Calculated properties

formula	symmetry	case	experiment	method	remark	result
HgHfPd	P4/nmm, no. 129	-	-	PBEsol	-	density of states N(E) averaged over approximately E_F ± 0.2 eV 0.508 states/eV per atom; shear modulus (VRH average) 36.47 GPa; aggregate Young's modulus Y (VRH) 98.75 GPa; elastic stiffness constant C11 163.3 GPa; elastic stiffness constant C12 100.7 GPa; elastic stiffness constant C13 92.91 GPa
TaNi₅	Cmmm, no. 65	-	-	r²SCAN	-	formation energy -0.20 eV atom⁻¹
CdZnSeTe	R3m	-	-	PET-OMat-S (machine-learned potential)	without LO-TO splitting	highest Γ-point phonon frequency 171 cm⁻¹
AlB₃P₂As₂	P3m1, no. 156	+1% biaxial strain in the (0001) plane	-	r²SCAN	-	lowest zone-centre optic mode frequency (negative when imaginary) 76.02 cm⁻¹
SnGe₄C	I4̄m2, no. 119	at 3 GPa	-	LDA	-	lowest zone-centre optic mode frequency (negative when imaginary) 53.08 cm⁻¹
HfZrSn2S8	C2/m	-	-	rVV10	-	K_0 37 GPa
Cs₂RbMg₃H₉	R3̄m, no. 166	-	-	r2SCAN+SOC	-	V/N 16.1 Å3/atom
YScIn2N4	P4/mmm	-	-	r²SCAN	-	CBM effective mass 0.08 m₀
Ca2FeO3	P-3m1	-	-	PBEsol+DMFT	-	maximum long-time d-shell magnetic moment in the paramagnetic phase 3.874 μ_B; largest equal-time local magnetic moment of any d shell 3.893 μ_B
Ba₂CaSe₃	P3̄m1, no. 164	on the lattice of Ba2CaTe3	-	SCAN+rVV10	-	calculated E_g^dir 2.742 eV
Mo₃S₄Se₂	Cm, no. 8	-	-	rVV10	-	V/N 20.0 Å3/atom
Ti₂Ru₄AgAl₃	P4mm, no. 99	-	-	r²SCAN	-	ρ_ph(300 K) in the ab plane 14.44 μΩ-cm; c-axis electron-phonon resistivity at 300 K 79.63 μΩ-cm; total EPC strength λ 0.300; mean free path of electrons at 300 K 10.92 nm
PdAu₅	Cmmm, no. 65	-	-	PBEsol	-	density of states N(E) averaged over approximately E_F ± 0.2 eV 0.319 states/eV per atom
KSbS₂	P3̄m1, no. 164	-	-	HSE06	-	CBM effective mass 0.24 m₀
WTiC	P3̄m1, no. 164	-	-	HSE06	-	density of states N(E) averaged over approximately E_F ± 0.2 eV 0.494 states/eV per atom
B2 CoGa	Pm-3m	-	volume = 11.98 Å³/atom (diffraction)	r²SCAN	-	V/N 11.5 Å3/atom
Ti2RuRh	Fm-3m	-	-	r²SCAN	without LO-TO splitting	highest Γ-point phonon frequency 259 cm⁻¹
Hf2Ti3Rh	R-3m	-	-	LAK	doubtful: it includes the strain energy of another functional's geometry	formation energy -0.31 eV atom⁻¹
TiPd5Si4	P4/mmm	on the lattice of TiRu5Si4	-	HSE06	-	density of states N(E) averaged over approximately E_F ± 0.2 eV 0.308 states/eV per atom; spin polarisation near the Fermi level -1.19 %; maximum site-projected spin moment 0.768 μ_B
CsK₂TlCl₄	P2/m, no. 10	+2.4% biaxial strain in the (001) plane	-	OFR2	-	strain energy per atom 2.020 meV per atom; average in-plane normal stress (+ tensile, − compressive) 0.459 GPa
ZnAlGaSe₃Te	P1, no. 1	-	-	PBEsol+U	-	V/N 25.0 Å3/atom
Ca2N2F	C2/c	-	-	LDA	doubtful: it includes the strain energy of another functional's geometry	formation energy -1.96 eV atom⁻¹
Ag₂CdSnTe₄	I4̄2m, no. 121	-	-	r²SCAN	-	formation energy -0.27 eV atom⁻¹
Ta2Pt	I4/mcm	-	-	EAM (force field)	-	shear modulus (VRH average) 59.57 GPa; aggregate Young's modulus Y (VRH) 162.2 GPa; elastic stiffness constant C11 270.6 GPa; elastic stiffness constant C12 195.5 GPa; elastic stiffness constant C13 146.7 GPa; elastic stiffness constant C33 248.3 GPa
SrCaPd₂Ga₂	P3̄m1, no. 164	-	-	HSE06	-	K_0 56 GPa
Ca₂PtGaO₆	R3̄, no. 148	-	-	PBEsol	-	V/N 11.2 Å3/atom
MoGaO₄	I4₁md, no. 109	-	-	HSE12	-	net spin moment 0.17 Bohr magnetons per atom
Na₂IrNi	R3m, no. 160	-	-	HSEsol	-	calculated electronic band gap 0.00 eV
alpha-silver gallium oxide	R3̄m, no. 166	-	band gap = 2.38 eV (α, delafossite)	rMGGAC	-	calculated electronic band gap 1.32 eV
Ru2Pt	I4/mmm	-	-	PBEsol	-	ρ_0λ within the basal plane 4.358 10⁻¹⁶ Ω m²; ρλ along the c-axis 9.772 10⁻¹⁶ Ω m²
LaYCN2O2	P3m1	-	-	SevenNet-l3i5 (machine-learned potential)	-	elastic stiffness constant C44 16.40 GPa; Poisson's ratio (Voigt–Reuss–Hill average) 0.380; longitudinal sound velocity v_l (polycrystalline) 5.678 km/s; polycrystalline shear wave velocity 2.497 km/s; Debye temperature from elastic constants 336.4 K
PbLaNaSeTe₂	Cmcm, no. 63	-	-	HSE06	without LO-TO splitting	highest Γ-point phonon frequency 233 cm⁻¹